{"compound": "TiMoRu2", "space_group": "P4/mmm", "system": "+2% uniaxial strain along [001]", "method": "PBE", "volume [Å³/atom]": 14.8}
{"compound": "A15 Ta", "method": "r²SCAN", "volume [Å³/atom]": 18.6, "experimental value": "Ta (P-421m): volume 18.44 Å³/atom (295 K, diffraction)"}
{"compound": "cubic perovskite CaVO3", "system": "at 12 GPa", "method": "r²SCAN", "volume [Å³/atom]": 10.2}
{"compound": "ordered InSe0.25S0.75", "space_group": "P1, triclinic", "system": "-0.75% isotropic strain within the (001) plane", "method": "PET-OMAD-S+D3(BJ) (machine-learned potential)", "volume [Å³/atom]": 21.8}